Calculated properties

Mg2SnGeO6 (space group Cm), 1 + 1 superlattice by DFT (PBEsol) => density 4.717 g/cm³, mean distance to the nearest neighbour 1.872 Å, lattice constant a 12.80 Å, lattice constant b 3.148 Å, lattice constant c 5.994 Å, β of the conventional cell 101.8 °
ZrS2, sheet by PBE+D3(BJ) => ionization energy 6.40 eV
IrPt (space group No. 187), superlattice with a 3 + 3 repeat by WC => density of states within about 0.4 eV of the Fermi level 1.383 states/eV per atom
Cd₄BiAsCl₂ (space group No. 156), superlattice with a 2 + 2 repeat by DFT (PBE) (remark: doubtful) => density of states within about 0.4 eV of the Fermi level 0.192 states/eV per atom
Mg4SiGe (space group P4/mmm), 1 + 1 superlattice by PET-MAD-S 1.6 (machine-learned potential) => volume 21.3 Å³ per atom
ThNBr (space group No. 129) by PET-MAD-S 1.6 (machine-learned potential) => formation energy -2.31 eV per atom
ZrN (space group No. 194) by RPBE => volume 12.3 Å³ per atom; vs measured: ZrN (Fm-3m): volume 11.99 Å³/atom (diffraction)
ordered Hg₀.₅Zn₀.₅Se₀.₅Te₀.₅ (space group No. 156) by DFT (PBEsol) => volume 28.2 Å³ per atom
NbC (space group No. 187) by WC => calculated band gap 0.00 eV; vs measured: NbC (phase not stated): band gap 0 eV (a metal, no gap)
AuCuSn₂ (space group No. 51) by PET-MAD-S 1.6 (machine-learned potential) => formation energy -0.03 eV per atom
CoNiSSe (space group No. 187), superlattice with a 4 + 4 repeat by DFT (PBE) => density 6.767 g/cm³, mean distance to the nearest neighbour 2.394 Å, lattice constant a 3.519 Å, lattice constant c 20.93 Å, mean distance from Ni to its 8 nearest neighbours 2.488 Å, mean distance from Co to its 8 nearest neighbours 2.446 Å
PtClBr, two-dimensional (2D) nanosheet, two monolayers in the same orientation, bromine above bromine by PBE+D3(BJ) (remark: doubtful) => work function 5.25 eV
ordered TiSi₀.₇₅Ge₀.₂₅ (space group No. 47) by DFT (PBEsol) => calculated band gap 0.00 eV
ordered ZnS₀.₅Se₀.₅ (space group No. 115) by DFT (PBEsol) => volume 20.7 Å³ per atom
MgCu₂Si (space group No. 194) by DFT (PBE) => volume 14.5 Å³ per atom
ordered In₀.₅Ga₀.₅S, two-dimensional (2D) nanosheet, bilayer, parallel stacking, S over Ga by HSE06+D3(BJ) (remark: doubtful) => ionization energy 6.20 eV